Sn2GeSiO8 (I-4, #82), neutral Sn-site vacancy (8-fold site), 24-atom supercell
functional: SCAN
net spin magnetic moment per cell: 4 μ_B
maximum atom-resolved spin moment: 0.533 μ_B

WTaSSe3 (P3m1, #156), Bi replacing Ta, 1-in-4 replacement
functional: r2SCAN+D3(BJ)-ATM
remark: doubtful: it includes the strain energy of another functional's geometry
ΔE_sub: 4.63 eV

Zn2Cd2SeTe3 (11-20) surface (R3m, #160), 6.7 Å thick film
functional: SevenNet-l3i5 (machine-learned potential)
surface energy: 0.23 J/m^2

Cu2Y (Imma, #74), neutral Cu-site vacancy, 24-atom supercell
functional: DFT (PBEsol)
average displacement of first-nearest-neighbor atoms away from the defect site: 0.001 Å
maximum change in position of a host atom: 0.086 Å

indium gallium zinc oxide (InGaZnO4) (R3m, #160), (11-20) slab, 8.4 Å thick film
functional: DFT-LDA
electron affinity χ: 5.13 eV

NiLaBP (100) surface (P4/nmm, #129), 10.1 Å thick film
functional: r2SCAN meta-GGA
electronic DOS in a window of about ±0.2 eV centered on the Fermi energy: 0.389 states/eV per atom

L12 Ru3Nb, neutral H in an interstitial position, 32-atom simulation cell, Ru-rich chemical potentials
functional: DFT (PBE)
formation enthalpy: -0.24 eV

SnVSe4 (P2/m, #10)
functional: PBE+D3(BJ)
volume per atom: 22.3 Å³ per atom

GeSb2Se4 (R3m), sheet, 1 layer
functional: rev-vdW-DF2
⟨d_NN⟩: 2.777 Å
vertical height h between the lowest and highest atoms: 10.54 Å
a-axis length: 3.981 Å

WSSe (P-6m2, #187), neutral S-site vacancy (site 2 of 2), 48-atom supercell, referenced to the pure elements
functional: PBE+D3(BJ)
formation enthalpy: 3.75 eV

CoNiSi4 (P4/mmm), under -2% of biaxial strain in the (001) plane
functional: PW91
electronic DOS in a window of about ±0.4 eV centered on the Fermi energy: 0.185 states/eV per atom

4Hc-tantalum(IV) selenide (P63mc, #186), sheet, 2-layer
functional: PBE+D3(BJ)
WF: 5.41 eV
experiment: TaSe2 (P63/mmc): work function = 5.5 eV (film, 4 layers, in-situ ultraviolet photoemission)

SbAsI6 (R3, #146), sheet, 2-layer
functional: r2SCAN+D3(BJ)
remark: doubtful
E_vac − E_VBM: 6.15 eV

L10 CuNi (P4/mmm), (110) surface, 12.2 Å film
functional: r2SCAN meta-GGA
remark: doubtful
electronic DOS in a window of about ±0.2 eV centered on the Fermi energy: 1.149 states/eV per atom

B2NP (R3m), (11-20) surface, 8.7 Å film
functional: HSE06@PBE
E_vac − E_VBM: 5.28 eV

C, Si substituting for C in a sheet, 1 in 32
functional: DFT (PBEsol)
a-axis length: 2.481 Å
vertical height h between the lowest and highest atoms: 1.242 Å
mean dopant-site bond length (CN = 3): 1.755 Å
change in the in-plane area per atom: 1.593 %

demicheleite-(Cl) (bismuth thiochloride) (Pnma, #62)
functional: revPBE+D3(BJ)
calculated width of the largest electronic gap close to E_F: 1.854 eV
calculated E_gap (HOMO-LUMO): 1.854 eV
experiment: band gap = 1.89 eV (experimental value quoted from Springer Materials)

Sb4SeTe5 (Cm, #8)
functional: HSE06@PBE
calculated minimum vertical band gap: 0.532 eV

CoFe7 (I4/mmm, #139), neutral Fe-site vacancy (site 1 of 3), -2.4% biaxial strain in the (001) plane, 32-atom supercell
functional: DFT (PBEsol)
remark: doubtful
electronic DOS in a window of about ±0.4 eV centered on the Fermi energy: 0.856 states/eV per atom

RuNiSi4 (C2/m), (100) surface, 18.6 Å film
functional: PET-OMat-S (machine-learned potential)
surface energy: 1.23 J/m^2

SnPbI4 (P2/m, #10), sheet, 2-layer
functional: HSE06@PBE
calculated minimum vertical band gap: 2.801 eV

ZnMgSe2 (P3m1, #156), neutral Se-site vacancy (next to 1 Mg and 3 Zn), 36-atom supercell
functional: DFT (PBE)
average displacement of first-nearest-neighbor atoms away from the defect site: -0.060 Å
maximum change in position of a host atom: 0.891 Å

ZnBa2O3 (001) surface (C2/c, #15), 6.2 Å thick film
functional: DFT (PBEsol)
⟨d_NN⟩: 2.133 Å
height difference between the highest and lowest nuclei in the film: 4.979 Å
minimum nearest-neighbour distance: 1.923 Å

MgZnSi2O6 (R3)
functional: DFT (PBE)
volume per atom: 9.1 Å³ per atom

rock-salt calcium monoselenide, neutral Ca-site vacancy, 32-atom supercell
functional: DFT (PBEsol)
average displacement of first-nearest-neighbor atoms away from the defect site: 0.053 Å
maximum change in position of a host atom: 0.053 Å

MoW (Pmmm, #47), Zr replacing W (next to 4 Mo and 4 W), Zr doping level: 12.5%
functional: DFT (PBEsol)
electronic DOS in a window of about ±0.4 eV centered on the Fermi energy: 0.507 states/eV per atom

AlGaIn2Sb4 (010) surface (Cm, #8), 9.1 Å thick film
functional: DFT (PBE)
electron affinity χ: 3.89 eV

zirconium titanate (ZrTiO4) (P2/c, #13), (001) slab, 7.7 Å thick film
functional: DFT-LDA
surface energy: 1.29 J/m^2

Fe2BaS4 (P63, #173), Zn replacing Fe, 1-in-8 replacement
functional: DFT (PBEsol)
remark: doubtful
net spin magnetic moment per cell: 4 μ_B

Al6Cu5Ir (Pmmm, #47), Li replacing Cu (next to 8 Al, 5 Cu and 1 Ir), 1-in-10 replacement
functional: DFT (PBEsol)
a-axis length: 2.967 Å
b lattice parameter: 6.052 Å
unit-cell edge length c: 8.703 Å
mean dopant-site bond length (CN = 14): 2.743 Å
relative change in volume per atom: 0.454 %

copper (Cu), (001) slab, 5.5 Å thick film
functional: r2SCAN meta-GGA
surface energy: 1.71 J/m^2
experiment: Cu (Fm-3m): mean surface energy = 1.65 J/m² (solid-vapour)

testibiopalladite (PdSbTe), (001) slab, 13.3 Å thick film
functional: DFT (PBE)
surface energy: 0.39 J/m^2